{"formula": "rhombohedral Mg₂AsF", "sg": "R3m", "xc": "PET-MAD-S 1.6 (machine-learned potential)", "remark": "without LO-TO splitting", "highest Γ-point phonon frequency [cm-1]": 416}
{"formula": "orthorhombic InLaO₃", "xc": "GGA-PBEsol", "energy difference ΔE with respect to the R3̄c phase [meV per atom]": -47.20}
{"formula": "Ga2TeSe", "sg": "P-6m2", "case": "at 1 GPa", "expt.": "GaTe0.5Se0.5 (alloy, monoclinic, C2/m): band gap = 1.8 eV (nanostructure, photoluminescence)", "xc": "PBEsol+D3", "calculated electronic band gap [eV]": 0.2}
{"formula": "Li4GeSiS6", "sg": "Cm", "xc": "PET-OMat-S (machine-learned potential)", "formation energy per atom [eV atom⁻¹]": -1.0}